Calculated properties

| Crystal | Symmetry | System | Functional | Calculated lowest direct band-gap energy E_dir [eV] | experimental value |
|---|---|---|---|---|---|
| RbKAuAs | Ama2 | (110) surface, 9.7 Å film | DFT-PBEsol | 0.341 | - |
| (100) LiAgMoO₄ surface | I4̄ | film 12.6 angstroms in thickness | DFT-r2SCAN | 3.289 | - |
| HgGeS | P3m1 | (11-20) surface, 10.7 Å film | DFT-HSE06 | 1.571 | - |
| (001) LiPoO₂Br surface | P2₁/m | film 21.5 angstroms in thickness | SG4 | 1.862 | - |
| B-Ta2O5 | C2/c | - | r2SCAN-L | 3.501 | Ta2O5 (Amm2): band gap 4.0 eV (powder, diffuse reflectance) |
| MoTe₂ | P6₃mc | - | DFT-HSE06 | 1.446 | MoTe2 (P63/mmc): smallest direct gap 1.03 eV (room-temperature photoluminescence) |
| Mg₂V₂O₇ | C2/m | - | MS1 | 3.209 | - |
| Ca2MgS3 | Immm | (100) surface, 11.6 Å film | DFT-HSE06 | 2.741 | - |
| (100) Cs₂GeI₄ surface | I4/mmm | film 11.6 angstroms in thickness | DFT-r2SCAN | 1.221 | - |
| (100) Hg₃Zn₂Te₅ surface | Imm2 | film 8.9 angstroms in thickness | HSE12s | 1.735 | - |
| TeSe₂ | C2/m | - | r2SCAN+rVV10 | 0.849 | - |
| MgAu₂F₈ | C2/m | two-dimensional crystal, 1-layer-thick film | HISS+SOC | 5.292 | - |
| MgPb₃S₂Se₂ | R3̄m | - | MS1 | 0.868 | - |
| (112̄0) RbSbTe₂ surface | R3m | film 8.9 angstroms in thickness | GW (G0W0 from PBEsol) | 2.400 | - |
| (112̄0) CdHgSSe surface | P3m1 | film 4.2 angstroms in thickness | DFT-HSE06 | 2.627 | - |
| Ti₂PdS₆ | P1̄ | - | optB88-vdW | 0.458 | - |